DFT (PBE) run on orthorhombic Ba₂BiMn₂Sb₃ (#71), (001) biaxial strain, ε = +3% finished: magnetic moment = 0.00 Bohr magnetons per atom
DFT (PBE) run on monoclinic Si₅Sn₃ (#15) finished: hole effective mass (harmonic mean over directions) = 0.151 m_0
DFT (PBEsol) run on MgCdGa4O8 (F-43m) finished: isotropic Poisson ratio (VRH) = 0.335, longitudinal wave velocity of the polycrystalline aggregate = 6.660 km s⁻¹, transverse sound velocity vt of the polycrystalline aggregate = 3.319 km s⁻¹, elastic Debye temperature θD = 498.4 K
r2SCAN meta-GGA run on AgIn (P-6m2) finished: average volume per atom = 20.6 A^3/atom
r2SCAN meta-GGA run on anatase TiO2 (I41/amd), started as C2/c finished: average volume per atom = 11.5 A^3/atom [lab value: volume 12.01 Å³/atom (diffraction)]
DFT (PBE) run on hexagonal K3Bi (P63/mmc), on the lattice of K3Sb finished: computed smallest direct gap = 0.168 eV
DFT (PBE) run on AlB₂Mn₂ MAB phase, ISPIN = 1 finished: a = 2.892 Å, lattice constant b = 11.06 Å, unit-cell edge length c = 2.820 Å, volumetric mass density = 5.833 g/cm^3, mean nearest-neighbor separation = 2.006 Å [lab value: AlB2Mn2 (orthorhombic Fe2AlB2-type MAB phase, Cmmm): a = 2.919, b = 11.06, c = 2.901 Å (ceramic, XRD Rietveld refinement, on the paper's own axes)]
DFT (PBE) run on monoclinic Cd₂O₈SSe (#6) finished: electron effective mass m* = 0.40 m_0
DFT (PBE) run on cubic O₄SiSn (#216) finished: a = 8.179 Å, volumetric mass density = 2.559 g/cm^3, mean nearest-neighbor separation = 1.671 Å
r2SCAN meta-GGA run on tetragonal Br₄F₂Na₃Sc (#139) finished: hole effective mass (harmonic mean over directions) = 2.649 m_0
PBE+D3(BJ) run on trigonal Ga₄S₂SeTe (#156), (0001) plane strained biaxially by +1.6%, remaining dimensions unchanged (remark: doubtful: the gap is so narrow that the bands may be inverted) finished: hole effective mass (harmonic mean over directions) = 0.251 m_0
PET-OMAD-S (machine-learned potential) run on TiMo3 (R-3m) finished: ΔHf = -0.12 eV per atom
optB88-vdW run on SrPbTi2O6 (P4/mmm) (remark: doubtful: it includes the strain energy of another functional's geometry) finished: ΔHf = -3.15 eV per atom
DFT (PBEsol) run on tetragonal CsO₂ finished: mean density of states in a window of roughly ±0.2 eV centred on EF = 2.098 states/eV per atom, average Fermi velocity = 0.981 10⁵ m/s
MACE-MPA-0 (machine-learned potential) run on InLiS (C2/m) (remark: without LO-TO splitting) finished: maximum zone-center phonon frequency (no LO-TO splitting) = 573 1/cm
PBE+D3(BJ) run on TaPtS2Se2 (C2/m) finished: a = 12.64 Å, lattice constant b = 3.545 Å, unit-cell edge length c = 6.069 Å, volumetric mass density = 8.226 g/cm^3, mean nearest-neighbor separation = 2.473 Å, β angle of the conventional unit cell = 117.4 degrees